| compound | symmetry | case | functional | mean lattice thermal conductivity at 300 K by the Boltzmann equation in a learned potential [W/(m K)] | lattice thermal conductivity in its best direction at 300 K by the Boltzmann equation in a learned potential [W/(m K)] | lattice thermal conductivity in its worst direction at 300 K by the Boltzmann equation in a learned potential [W/(m K)] | ratio of the best direction's lattice thermal conductivity to the worst's at 300 K by the Boltzmann equation in a learned potential | mean lattice thermal conductivity with one isotope of each element at 300 K by the Boltzmann equation in a learned potential [W/(m K)] | mean width of the phonons, as a share of their frequency, at 300 K by the Boltzmann equation in a learned potential [%] | observed |
|---|---|---|---|---|---|---|---|---|---|---|
| ZnGeP2O8 | C2/m | temperature: 300 | Boltzmann equation in PET-MAD (on a structure that the potential relaxed and DFT didn't) | 2.90 | 4.10 | 1.40 | 2.92 | 2.90 | 5.4 | - |
| LaVO4 | P21/c | temperature: 300 | Boltzmann equation in PET-MAD, on a structure that the potential relaxed and DFT didn't | 2.03 | 2.33 | 1.82 | 1.28 | 2.04 | 3.2 | - |
| Li1 N2 Re1 | P63/mmc | temperature: 300 | Boltzmann equation in PET-MAD, on a structure that the potential relaxed and DFT didn't | 29.34 | 41.27 | 5.48 | 7.53 | 29.88 | 1.7 | - |
| Bi1 Rb1 Sr1 | P4/nmm | temperature: 300 | Boltzmann equation in PET-MAD, on a structure that the potential relaxed and DFT didn't | 0.72 | 0.85 | 0.45 | 1.88 | 0.72 | 4.3 | - |
| Cu2 Se8 Sn3 Tl2 | C2/m | temperature: 300 | Boltzmann equation in PET-MAD, on a structure that the potential relaxed and DFT didn't | 0.69 | 0.96 | 0.24 | 3.92 | 0.70 | 3.7 | - |
| As1 Cs2 O6 Sb1 | P21/m | temperature: 300 | Boltzmann equation in PET-OMAD, on a structure that the potential relaxed and DFT didn't | 0.90 | 1.86 | 0.30 | 6.31 | 0.91 | 6.7 | - |
| Bi1 K1 O3 Sr1 | P63 | temperature: 300 | Boltzmann equation in PET-MAD, on a structure that the potential relaxed and DFT didn't | 1.60 | 1.86 | 1.47 | 1.26 | 1.61 | 4.8 | - |
| GaAl4N5 | P3m1 | temperature: 300 | Boltzmann equation in PET-MAD (on a structure that the potential relaxed and DFT didn't) | 128.9 | 164.3 | 58 | 2.83 | 133.0 | 0.2 | - |
| Bi2 Cl2 Mg1 S3 | C2/m | temperature: 300 | Boltzmann equation in PET-MAD, on a structure that the potential relaxed and DFT didn't | 1.50 | 2.49 | 0.74 | 3.37 | 1.51 | 6.7 | - |
| Ag1 Na1 O1 | I4/mmm | temperature: 300 | Boltzmann equation in PET-MAD, on a structure that the potential relaxed and DFT didn't | 5.29 | 5.42 | 5.02 | 1.08 | 5.32 | 1.7 | - |
| Ir1 Na1 S2 | R-3m | temperature: 300 | Boltzmann equation in PET-MAD, on a structure that the potential relaxed and DFT didn't | 13.14 | 18.14 | 3.14 | 5.78 | 13.22 | 1.6 | - |
| BaZnPF | P4/nmm | temperature: 300 | Boltzmann equation in PET-MAD, on a structure that the potential relaxed and DFT didn't | 4.91 | 5.63 | 3.47 | 1.62 | 4.97 | 2.3 | - |
| KP | P212121 | temperature: 300 | Boltzmann equation in PET-MAD, on a structure that the potential relaxed and DFT didn't | 0.99 | 1.42 | 0.74 | 1.91 | 0.99 | 3.5 | - |
| As1 Cs2 Ge1 Sb1 | C2/m | temperature: 300 | Boltzmann equation in PET-OMAD, on a structure that the potential relaxed and DFT didn't | 0.38 | 0.60 | 0.25 | 2.37 | 0.38 | 6.5 | - |
| I2 Mg1 | Pbcn | temperature: 300 | Boltzmann equation in PET-OMAD, on a structure that the potential relaxed and DFT didn't | 0.99 | 1.08 | 0.86 | 1.26 | 0.99 | 5.9 | - |
| alpha-V2O5 | Pmmn | temperature: 300 | Boltzmann equation in PET-MAD, on a structure that the potential relaxed and DFT didn't | 5.82 | 9.67 | 2.19 | 4.41 | 5.84 | 2.7 | thermal conductivity 4.4 W/(m K) (298 K) |
| Ba2ZnP2 | Ibam | temperature: 300 | Boltzmann equation in PET-MAD, on a structure that the potential relaxed and DFT didn't | 1.89 | 2.39 | 1.36 | 1.75 | 1.90 | 2.8 | - |
| Cu1 In1 P4 Sn2 | I-4 | temperature: 300 | Boltzmann equation in PET-MAD, on a structure that the potential relaxed and DFT didn't | 29.05 | 29.29 | 28.93 | 1.01 | 30.91 | 0.6 | - |
| I1 La1 Se1 | P21/c | temperature: 300 | Boltzmann equation in PET-MAD, on a structure that the potential relaxed and DFT didn't | 1.07 | 1.32 | 0.81 | 1.63 | 1.08 | 2.4 | - |
| layered LiCoO2 | R-3m | temperature: 300 | Boltzmann equation in PET-MAD, on a structure that the potential relaxed and DFT didn't | 23.30 | 31.56 | 6.77 | 4.66 | 23.60 | 1.8 | thermal conductivity 4 W/(m K) (polycrystal, 280 K, steady-state) |
| Ag1 Ru2 Sb3 Ti3 | Imm2 | temperature: 300 | Boltzmann equation in PET-MAD (on a structure that the potential relaxed and DFT didn't) | 7.10 | 8.20 | 6.30 | 1.31 | 7.20 | 0.8 | - |
| Cs2 P2 Pt1 | Cmcm | temperature: 300 | Boltzmann equation in PET-MAD, on a structure that the potential relaxed and DFT didn't | 0.51 | 0.60 | 0.37 | 1.61 | 0.51 | 6.3 | - |
| Cd1 Na1 P1 | F-43m | temperature: 300, grain: 50 | Boltzmann equation in PET-MAD, on a structure that the potential relaxed and DFT didn't | 3.16 | 3.16 | 3.16 | 1.00 | 3.19 | 3.1 | - |
| Ge1 Pt1 Se1 | Pmn21 | temperature: 300 | Boltzmann equation in PET-MAD, on a structure that the potential relaxed and DFT didn't | 20.90 | 25.46 | 14.54 | 1.75 | 21.61 | 0.3 | - |